At the DFT-r2SCAN level, zircon-type ScVO4 (I41/amd) shows a highest directional κL at 300 K (r2SCAN) of 3.96 W/(m·K).

According to DFT-r2SCAN, Ce₃GeTe₂ (#12) has a mass density of 6.42 g/cc, an energy above the convex hull of competing phases of -22 meV atom⁻¹, a cohesive energy of 4.93 eV atom⁻¹ and a DOS at EF of 0.49 per eV per atom.

According to DD-r²SCANH with spin-orbit coupling, chalcopyrite MgSiAs2 (I-42d) has a calculated bandgap energy of 1.96 eV. Experimentally, MgSiAs2 (I-42d) has a band gap of 1.83 eV.

At the r²SCAN, from the Fermi surface level, MnCoGa (#107) shows a directionally averaged Drude plasma energy of 5.82 eV.

According to r²SCAN+rVV10, the Y₅HgTe₄ (110) surface (#87) has a γ_surf of 0.76 J m-2.

At the r²SCAN+U level, TlNi₂SbO₆ (#146) shows a net magnetic moment μ of 0.00 μ_B/atom.

According to the Wannier-Mott model (on r²SCAN's masses and permittivity), Bi₃AsTe₆ (#160) (remark: by the Wannier-Mott model) has a calculated electron–hole binding energy counted in the optical gap E_opt of 0.00 eV.

At the DFT-r2SCAN level, Ti₃GeN₂ (#194) shows a majority-minus-minority spin polarisation of the current of 0.00 %, a smallest principal plasma frequency of 3.44 eV, an ωp (maximum over directions) of 3.67 eV, a product of bulk resistivity and electron mean free path of 14.9 10⁻¹⁶ Ω m², a best-axis ρλ product of 13.9 10⁻¹⁶ Ω m² and a ρλ along the worst axis of 17.3 10⁻¹⁶ Ω m².